Computed values

ordered Ga0.5Al0.5P (space group No. 160) | DFT (PBEsol) | mass density 3.244 g/cc | avg. NN distance r_NN 2.361 Å
Hf2MoCN2 (space group No. 156) | DFT (PBEsol) | mass density 12.30 g/cc | avg. NN distance r_NN 2.182 Å | unit-cell parameter a 3.168 Å | unit-cell edge length c 7.655 Å | mean distance between the hafnium site and the 6 closest atoms 2.234 Å
half-Heusler ZrCoSb (space group F-43m) | DFT (PBEsol) | mass density 8.264 g/cc | avg. NN distance r_NN 2.608 Å | unit-cell parameter a 6.024 Å | mean distance between the antimony site and the 4 closest atoms 2.608 Å [experiment: a = 6.068 Å (half-Heusler)]
Co5Pt3Ni2 (space group No. 10) | DFT (LDA) | mass density 14.18 g/cc | avg. NN distance r_NN 2.441 Å | unit-cell parameter a 6.205 Å | lattice parameter b 2.585 Å | unit-cell edge length c 7.541 Å | angle β between the conventional lattice vectors a and c 105.1 deg
Pb3HfZrRuO9 (space group No. 156) | DFT (PBEsol) | mass density 9.329 g/cc | avg. NN distance r_NN 2.108 Å | unit-cell parameter a 5.731 Å | unit-cell edge length c 7.110 Å | mean distance between the ruthenium site and the 6 closest atoms 1.973 Å
AgBS2 (space group No. 122) | DFT (PBE) | mass density 4.648 g/cc | avg. NN distance r_NN 2.107 Å | unit-cell parameter a 5.487 Å | unit-cell edge length c 8.676 Å | mean distance between the silver site and the 4 closest atoms 2.555 Å
Cs2LiSbCl6 (space group No. 123), P4/mmm ordering, 33% unlike pairs | DFT (PBEsol) | mass density 3.400 g/cc | avg. NN distance r_NN 2.763 Å
CrFePtNi (space group No. 99) | DFT (PBE) | mass density 11.90 g/cc | avg. NN distance r_NN 2.551 Å | unit-cell parameter a 2.623 Å | unit-cell edge length c 7.334 Å | mean distance between the chromium site and the 12 closest atoms 2.599 Å
ordered In0.5Al0.5N (space group No. 156) | DFT (PBE) | mass density 5.318 g/cc | avg. NN distance r_NN 1.967 Å | unit-cell parameter a 3.336 Å | unit-cell edge length c 5.500 Å | mean first-shell distance ⟨R⟩ for the Al site 1.875 Å
ZnO (space group No. 136) | DFT (PBEsol) | mass density 5.444 g/cc | avg. NN distance r_NN 1.942 Å | unit-cell parameter a 5.529 Å | unit-cell edge length c 3.248 Å | minimum Zn–neighbor distance d_min 1.942 Å [experiment: ZnO (zincite, P63mc): density 5.61 g/cm³]
Sn2SSe3 (space group P-6m2) | PBE+D3(BJ) | mass density 5.959 g/cc | avg. NN distance r_NN 2.770 Å | unit-cell parameter a 3.785 Å | unit-cell edge length c 22.75 Å | mean distance between the tin site and the 6 closest atoms 2.780 Å
Pb2CGe (space group No. 160) | DFT (PBEsol) | mass density 9.757 g/cc | avg. NN distance r_NN 2.320 Å | unit-cell parameter a 3.294 Å | unit-cell edge length c 27.12 Å | mean first-shell distance ⟨R⟩ for the Pb site 3.041 Å